DFT results

* KFeF4 (potassium tetrafluoroferrate(III)) (Cmcm, orthorhombic): r²SCAN+U magnetic moment per atom 0.0 μB/atom
* AgLaO2 (R-3m, rhombohedral): derived from the RPA on formation and cohesion (on r²SCAN's orbitals) E_form(RPA) normalised by the number of O atoms -4.59 eV
* CrRh5 (Cmmm, orthorhombic): r2SCAN shear modulus of elasticity 152 GPa, Young's modulus 376 GPa
* (100)-oriented PtSbTi6 surface (Pm-3, cubic): r2SCAN surface energy σ 1.9 J m-2
* As2SSe2 (C2/m, monoclinic): rev-vdW-DF2 calculated density 4.89 g/cm3, formation energy with respect to competing phases -4 meV/atom
* (112)-oriented PbTe2 surface (I4/mcm, tetragonal): r²SCAN+rVV10 vacuum work function 4.3 eV
* CoGaHf (P-62m, hexagonal): r2SCAN formation energy per atom -0.5 eV atom⁻¹
* AsK3O4 (I-42m, tetragonal): HSE06 calculated band gap 5.1 eV
* Cl4NaSc (Pbcn, orthorhombic): r²SCAN+rVV10 average volume per atom 25 Å3/atom; vs expt.: volume = 25.52 Å³/atom (diffraction)
* Ge4La2Mn3Zn (P-4m2, tetragonal): r2SCAN formation energy per atom -0.6 eV atom⁻¹
* BeHg2Te3 (Cmc2_1, orthorhombic): r²SCAN+rVV10 shear modulus of elasticity 20 GPa, Young's modulus 52 GPa
* Sr2NI (strontium nitride iodide) (R-3m, rhombohedral): r2SCAN shear modulus of elasticity 28 GPa, Young's modulus 70 GPa
* CaPdSb (Pnma, orthorhombic): r²SCAN+rVV10 average volume per atom 22 Å3/atom
* Al5NiY (P4/mmm, tetragonal): r2SCAN shear modulus of elasticity 73 GPa, Young's modulus 175 GPa
* half-Heusler CoNbSn: HSE06 calculated band gap 1.4 eV
* B2CrO6Sc (R-3, rhombohedral): HSE06 average volume per atom 9 Å3/atom
* Be2Ru (Fd-3m, cubic): r2SCAN formation energy per atom -0.4 eV atom⁻¹
* Cd3SeTe2 (P3m1, trigonal): r²SCAN+rVV10 calculated density 5.71 g/cm3, formation energy with respect to competing phases 16 meV/atom, E_coh 2.51 eV atom⁻¹
* (20-23)-oriented C14 Laves phase ScTc2 surface: r2SCAN surface energy σ 2.5 J m-2
* ordered In0.75Ga0.25Sb (I-42m, tetragonal): r²SCAN+rVV10 magnetic moment per atom 0.0 μB/atom
* MoO3Y (Pnma, orthorhombic), gap: HSE06, wavelength: 589, thickness: 500: an independent-particle absorption spectrum (r²SCAN+U, shifted to HSE06's gap) calculated absorption onset offset E_onset − Eg 0.30 eV, optical constant n at 589 nm 2.35, birefringence Δn at 589 nm 0.105
* half-Heusler CuMgSb (F-43m, cubic): r2SCAN shear modulus of elasticity 44 GPa, Young's modulus 110 GPa
* (0001)-oriented beta-calcium nitride surface: r2SCAN vacuum work function 2.6 eV
* Bi4Na2O7 (C2/c, monoclinic): r2SCAN calculated density 6.60 g/cm3, formation energy with respect to competing phases 0 meV/atom, E_coh 3.80 eV atom⁻¹
* CuLi3N2Sr (I4_1md, tetragonal): r2SCAN average volume per atom 14 Å3/atom
* Cd2GeO4 (cadmium orthogermanate) (Fd-3m, cubic): r2SCAN calculated band gap 1.3 eV; vs expt.: Cd2GeO4 (Pnma): band gap = 3.15 eV (powder, photoelectrolysis spectra)
* BeB12C2 (R-3m): r2SCAN maximum magnetic moment on an individual atom 0.17 μ_B, spontaneous magnetization 0.00 T, E(lowest non-FM order) − E(FM) -34 meV per magnetic atom
* Bi5O12Ru2 (C2/m, monoclinic): r2SCAN calculated density 8.73 g/cm3, E_coh 4.29 eV atom⁻¹
* BaC2O6Rb2 (R-3m, rhombohedral): the RPA on formation and cohesion (on r²SCAN's orbitals) ΔEf^RPA -2.13 eV atom⁻¹
* Ag6Ge2Sr (P4/mmm, tetragonal): r2SCAN calculated band gap 0.0 eV
* Ag2GeS2Te (Cc, monoclinic): r2SCAN magnetic moment per atom 0.0 μB/atom
* AsGaOSr (P6_3mc, hexagonal): r2SCAN formation energy per atom -1.8 eV atom⁻¹